{"compound": "C₁₂H₁₄N₄O₆Zn", "space_group": "P1̄, #2", "system": "P = 1 GPa", "method": "rVV10", "mean atomic volume [Å³/atom]": 8.9, "experimental value": "C12H14N4O6Zn (P-1) at ambient pressure: volume = 10.34 Å³/atom (273 K, diffraction)"}
{"compound": "B₃InN₃P", "space_group": "Amm2, #38", "system": "P = 4 GPa", "method": "PBEsol", "mean atomic volume [Å³/atom]": 12.9}
{"compound": "AgNiSi₂Zr", "space_group": "I4̄m2, #119", "method": "LDA", "mean atomic volume [Å³/atom]": 14.7}
{"compound": "ε-tellurium tetraiodide", "system": "+2.25% strain applied along the [001] axis", "method": "rev-vdW-DF2", "mean atomic volume [Å³/atom]": 42.2}